With r2SCAN, we obtain for a (110) slab of ordered Hf0.8Ti0.2N [I4/mmm, tetragonal] (8.9 Å slab) a work function φ of 2.0 eV.
With revPBE, we obtain for a (001) slab of Au (10.2 Å slab) a work function φ of 4.9 eV. In experiments on it, the work function is 5.47 eV (fcc, single crystal, (001) face).
Calculations on a (010) slab of C54 TiGe2 (10.8 Å slab) with optB88-vdW yield a work function φ of 4.7 eV.
Calculations on a two-dimensional crystal of 3R graphite (C) (4 layers thick) with HSE03 (remark: doubtful) yield a work function φ of 4.3 eV. Experimentally, C (graphene, P63/mmc) has a work function of 4.34 eV (monolayer, film).
With r²SCAN+rVV10, we obtain for a two-dimensional crystal of VSn2S6 [C2/m, monoclinic] (1 monolayer) a work function φ of 6.3 eV.
Calculations on a (110) slab of FeCo2NiB2 [Fmm2, orthorhombic] (3.6 Å slab) with BLYP yield a work function φ of 4.0 eV.
With optB88-vdW, we obtain for a (100) slab of Zr2Ga [I4/mcm, tetragonal] (13.2 Å slab) a work function φ of 2.9 eV.
Calculations on a two-dimensional crystal of 1T-PtSe2 [P-3m1, trigonal] (4 layers thick) with PBEsol yield a work function φ of 4.8 eV.
With r2SCAN, we obtain for a (110) slab of Al (9.9 Å slab) a work function φ of 4.0 eV. When it is measured, the work function is 4.3 eV (fcc, (110) face, ultraviolet photoemission).
Calculations on the (11-20) surface of TiNbN2 [P-6m2] (4.4 Å film) with PBE yield a work function φ of 3.7 eV.
With PBEsol+D3, we obtain for the (311) surface of SrB6 [Pm-3m] (3.8 Å film) a work function φ of 3.7 eV. Measurements on SrB6 (Pm-3m) find a work function of 2.67 eV (thermionic emitter).
Calculations on the (110) surface of fluorite-type PtAl2 [Fm-3m] (8.3 Å film) with PBEsol yield a work function φ of 4.5 eV.